- hexagonal zinc sulphide, +1.5% [1-100] uniaxial strain: DFT (LDA) conduction-band effective mass 0.17 mₑ; vs experimental value: unstrained ZnS (P63mc): electron mass 0.28 m_e (experimental value quoted from Madelung's 1992 compilation)
- GaIn2O6Sc (R3): DFT-PBEsol conduction-band effective mass 0.27 mₑ
- ordered Hf0.75Zr0.25O2 (P-42m), biaxial ε_∥ = -2.25%, (001) plane: DFT-PBE conduction-band effective mass 1.05 mₑ
- ordered Sc0.5In0.25Al0.25N (Cm), under 2.5 GPa: DFT-PBE conduction-band effective mass 0.53 mₑ
- GeSi3O8 (C2), +2% biaxial strain in the (001) plane, other dimensions held: DFT-PBEsol conduction-band effective mass 0.60 mₑ
- AsLi2NbO6 (R3), +3% [0001] uniaxial strain: DFT-PBEsol conduction-band effective mass 1.06 mₑ
- GaN3Y2 (P3m1): DFT (LDA) conduction-band effective mass 0.28 mₑ
- ordered Si1.5Ge1.5N4 (Pm): DFT-PBEsol conduction-band effective mass 0.38 mₑ
- ordered In0.75Al0.25P0.75As0.25 (P3m1), [0001] axis strained by +1.5%, remaining dimensions unchanged: DFT-PBEsol conduction-band effective mass 0.05 mₑ
- BrGa2N (P-6m2): DFT-r2SCAN conduction-band effective mass 0.86 mₑ
- titania (Fd-3m), under 4.5 GPa: DFT-PBE conduction-band effective mass 0.92 mₑ; vs experimental value: TiO2 (anatase, I41/amd) at ambient pressure: electron mass 1 m_e (smallest effective mass, slightly oxygen-deficient)
- Ba3In2O6 (I4/mmm): DFT-r2SCAN conduction-band effective mass 0.36 mₑ
- BGa2N4Sc (Pm): LAK conduction-band effective mass 0.27 mₑ
- InGa3O6 (R3), +3% biaxial strain in the (0001) plane: WC conduction-band effective mass 0.19 mₑ
- ordered BiSbSe0.5Te2.5 (Pm): TPSS conduction-band effective mass 0.12 mₑ
- F8PdPt (C2), -0.5% [100] uniaxial strain: DFT-PBE (remark: doubtful: the k-points may have missed a band edge, or a crossing of bands) conduction-band effective mass 3.76 mₑ
- Ga2InP3 (I-4m2): rVV10 conduction-band effective mass 0.08 mₑ
- Cd5HgS6 (Cm): GLLB-SC conduction-band effective mass 0.14 mₑ
- AlB3N4 (Imm2), under 1.5 GPa: revPBE+D3(BJ) conduction-band effective mass 0.57 mₑ
- Cu2O (Pn-3m), -1.2% biaxial strain in the (001) plane: DFT (LDA) conduction-band effective mass 0.96 mₑ; vs experimental value: unstrained Cu2O (cuprite, Pn-3m): electron mass 0.99 m_e (polaron mass, before polaron correction)
- K2S2O4ClF (Pm), -2% uniaxial strain along [100]: DFT-r2SCAN (remark: doubtful) conduction-band effective mass 0.44 mₑ
- 4H-SiC (P63mc), +2% biaxial strain in the (0001) plane, other dimensions held: WC (remark: doubtful: the result may have an error that comes from the set-up or the analysis) conduction-band effective mass 0.34 mₑ; vs experimental value: unstrained SiC (4H, P63mc): electron mass 0.36 m_e (conductivity)
- Ba3Sn2 (P43212), -1.5% uniaxial strain along [001], other dimensions held: mBJ (remark: doubtful: the k-points may have missed a band edge, or a crossing of bands) conduction-band effective mass 1.09 mₑ
- CsAuF2 (R-3m), on the lattice of CsAgF2: PBEsol+U (remark: doubtful: the gap is so narrow that the bands may be inverted) conduction-band effective mass 0.54 mₑ
- Cu2GaScSe4 (I-4): DFT-PBEsol (remark: doubtful) conduction-band effective mass 0.72 mₑ
- Ba2BiS6Ta (R-3): DFT-PBE conduction-band effective mass 0.21 mₑ
- PbSrTi2O6 (Amm2): TPSS (remark: doubtful) conduction-band effective mass 1.00 mₑ
- In3O6Sc (R3), biaxial ε_∥ = +0.8%, (0001) plane: DFT-PBE conduction-band effective mass 0.26 mₑ
- La5YO9 (R3), +3.6% biaxial strain in the (0001) plane: DFT-r2SCAN conduction-band effective mass 1.15 mₑ
- ordered MgS0.5Se0.5 (P4/mmm), [110] axis strained by +1.5%, remaining dimensions unchanged: DFT-r2SCAN conduction-band effective mass 0.32 mₑ
- Al2InN6Sc3 (Pmm2): mBJ conduction-band effective mass 0.56 mₑ
- berlinite (aluminium phosphate) (P3_121), under 10 GPa: DFT-PBEsol conduction-band effective mass 0.46 mₑ